First-principles data

ScGaAl2N4 (P3m1), -1% uniaxial strain along [0001] by HSE06 -> theoretical bandgap 4.16 eV
TaRuCu (No. 107) by optB88-vdW -> theoretical bandgap 0.00 eV
γ-TiCu, +4.5% shear strain between [100] and [001] by HISS -> theoretical bandgap 0.00 eV
Sr2CaSbBr3 (No. 123) by r2SCAN+D4 -> theoretical bandgap 1.80 eV
CdPtNiPb (No. 216) by N12-SX -> theoretical bandgap 0.00 eV
NaNO2 (Imm2) by HSE06 -> theoretical bandgap 4.48 eV [measured: optical gap = 3.14 eV (single crystal, 298 K, approximate, optical absorption edge)]
KTaF6 (R-3) by HSE06 -> theoretical bandgap 8.69 eV
ZnHg3TeSe3 (No. 8) by HSE06 -> theoretical bandgap 0.36 eV
antiperovskite Mg3NSb, +1.6% biaxial strain in the (001) plane by vdW-DF-cx -> theoretical bandgap 0.72 eV [measured: Mg3NSb (Pm-3m): smallest direct gap = 1.3 eV (film, 295 K, optical absorption onset)]
Ti4Ru3Ag (No. 47), on the lattice of Ti4Ru3Cu by PBEsol -> theoretical bandgap 0.00 eV
LiAl2NbO6 (No. 146) by HSE12s -> theoretical bandgap 5.45 eV
Li4OBr2 (No. 139) by HSE06 -> theoretical bandgap 6.05 eV
Ba2ZrFeO6 (No. 225) by HSE06 -> theoretical bandgap 0.00 eV
Pb2MgSn2S5 (No. 166) by vdW-DF3-opt1 -> theoretical bandgap 0.00 eV
CdHg5Se2Te4 (No. 8), at 3 GPa by r2SCAN -> theoretical bandgap 0.00 eV
Zr2TiCu (P42/mmc) by HSE06 -> theoretical bandgap 0.00 eV
SrCaAu2Ga2 (P-3m1), +1.5% uniaxial strain along [1-100], other dimensions held by AM05 -> theoretical bandgap 0.00 eV
MgAl2GeN4 (I-42m), +3% biaxial strain in the (100) plane by HSE06 -> theoretical bandgap 4.31 eV
Y2CoZnC (No. 123) by rSCAN -> theoretical bandgap 0.00 eV
SrTiN2 (No. 166) by r2SCAN (remark: doubtful: the gap is so narrow that the bands may be crossed or inverted) -> theoretical bandgap 0.10 eV [measured: SrTiN2 (P4/nmm): band gap = 1.63 eV (polycrystal, optical absorption edge)]
CdBe5S5Se (No. 156) by HSEsol -> theoretical bandgap 2.72 eV
SbNTe (No. 14), +3% biaxial strain in the (001) plane, other dimensions held by GW (G₀W₀@r2SCAN) -> theoretical bandgap 1.72 eV
Sc2AlN3 (No. 71), +1.2% uniaxial strain along [010] by r2SCAN -> theoretical bandgap 0.92 eV
PbCd5Te5S (No. 146) by r2SCAN -> theoretical bandgap 0.48 eV
BaCa2Sb2 (No. 164) by WC -> theoretical bandgap 1.17 eV
ZrNi2P2 (No. 164) by HSE06 -> theoretical bandgap 0.00 eV
NaAlAsH (No. 186), at 6 GPa by r2SCAN -> theoretical bandgap 2.35 eV
Sr2SnPbSi (No. 6) by HSE06 -> theoretical bandgap 0.00 eV
Hg3Zn5S5Se3 (No. 156) by r2SCAN+rVV10 -> theoretical bandgap 0.15 eV
AgCu2AsTe4 (No. 121) by HSE06 (remark: doubtful) -> theoretical bandgap 0.29 eV
FeGaSi (No. 216) by PBEsol+SOC -> theoretical bandgap 0.00 eV
Ca2VO3 (No. 12) by optB86b-vdW -> theoretical bandgap 0.70 eV